* Ga6PAs5 (space group Cm, no. 8), fixed In6PAs5 cell: WC theoretical band gap 0.00 eV
* Co-Al compound CoAl (space group Pnma, no. 62): DFT (LDA) theoretical band gap 0.00 eV; vs experiment: CoAl (Pm-3m): band gap = 0 eV (metallic, no gap)
* berlinite-type GaPO4, uniaxial strain ε = -1.5% along [11-20]: DFT-PBE theoretical band gap 4.43 eV; vs experiment: unstrained GaPO4 (P3121): band gap = 7.1 eV
* silver yttrium bromide (Ag3YBr6) (space group Fm-3m, no. 225), fixed Na3YBr6 cell: HSE06@PBE theoretical band gap 1.71 eV
* Ga2CO (space group P3m1), at 10 GPa: DFT-PBE theoretical band gap 0.00 eV
* molybdenum nitride (MoN) (space group P6_3/mmc, no. 194), [1-100]–[0001] shear strain: +5.4%: vdW-DF2 theoretical band gap 0.00 eV; vs experiment: unstrained MoN (phase not stated): band gap = 0 eV (a metal, no gap)
* gallium phosphide (GaP) (space group R-3m, no. 166), under 4 GPa: GW (G₀W₀@PBE) theoretical band gap 1.21 eV; vs experiment: GaP (phase not stated) at ambient pressure: band gap = 2.26 eV (near room temperature)
* MgZn2Te3 (space group Imm2), +3% biaxial strain in the (001) plane, other dimensions held: HSE06+D3(BJ)-ATM theoretical band gap 2.16 eV
* ferruccite (NaBF4) (space group Cmcm), -1% biaxial strain in the (001) plane: DFT-PBEsol theoretical band gap 7.82 eV
* argutite (GeO2), under 10 GPa: GW (G₀W₀@PBE) theoretical band gap 3.93 eV; vs experiment: GeO2 (rutile, P42/mnm) at ambient pressure: band gap = 4.68 eV (10 K, optical absorption)
* gallium aluminum nitride (Ga2AlN3) (space group P3m1, no. 156), P3m1 configuration, 17% heteroatomic pairs: PBE0@PBE theoretical band gap 4.34 eV; vs experiment: Ga2AlN3 (alloy, P63mc): band gap = 4.09 eV (film, photoluminescence peak)
* indium gallium antimonide (InGa2Sb3) (space group P3m1, no. 156): r2SCAN+rVV10 theoretical band gap 0.00 eV
* Ga4Te3Se (space group P-3m1), P-3m1 order with 17% unlike pairs: PBE0@PBE theoretical band gap 1.33 eV
* HfTi2MoSi4 (space group Pmm2): DFT-PBEsol theoretical band gap 0.00 eV
* In2GaAs3 (space group P3m1), on the lattice of In2GaP3: hybrid DFT (HSE06) theoretical band gap 1.02 eV
* HfPtS4 (space group P2/m), +1.5% biaxial strain in the (100) plane: HSE06@PBE theoretical band gap 1.39 eV
* magnesium niobium oxide (MgNb2O6) (space group P2_1/c, no. 14): HSE06@PBE theoretical band gap 5.18 eV; vs experiment: MgNb2O6 (Pbcn): optical gap = 4.2 eV (single crystal, 15 K, optical absorption edge)
* ordered Hf0.5Ti0.5O2 (space group I-4m2, no. 119), uniaxial strain ε = -1% along [001]: GW (G₀W₀@PBE) theoretical band gap 3.93 eV; vs experiment: Hf0.5Ti0.5O2 (orthorhombic, Pbcn): optical gap = 3.42 eV (film, annealed, indirect allowed transition, XPS Hf:Ti 0.38:0.62, optical absorption)
* scandium indium nitride (Sc2InN3) (space group P-3m1, no. 164), under biaxial strain of +3% in the (0001) plane, other dimensions fixed: HSEsol theoretical band gap 2.17 eV
* WPO5 (space group Pnma, no. 62), uniaxial strain ε = -1% along [010]: DFT-PBEsol theoretical band gap 0.00 eV
* lithium fluoride (LiF): hybrid DFT (HSE06) theoretical band gap 11.56 eV; vs experiment: band gap = 13.7 eV (rock salt, mostly low-temperature values)
* ordered Mg0.25Zn0.75O (space group Pm, no. 6): PBE0@PBE theoretical band gap 3.72 eV; vs experiment: Mg0.25Zn0.75O (alloy, P63mc): band gap = 3.83 eV (film, optical absorption)
* wurtzite Si0.5Ge0.5 (space group P6_3mc, no. 186): DFT (LDA) theoretical band gap 0.32 eV; vs experiment: Si0.5Ge0.5 (alloy, amorphous): optical gap = 1.43 eV (film, hydrogenated a-Si,Ge:H, about 50 at.% Ge, magnetron sputtered, Tauc plot)
* aluminum nitride (AlN), uniaxial ε_[0001] = +1.6%, ε⊥ = 0: hybrid DFT (HSE06) theoretical band gap 5.28 eV; vs experiment: unstrained AlN (adamantine, P63mc): band gap = 6.2 eV (300 K)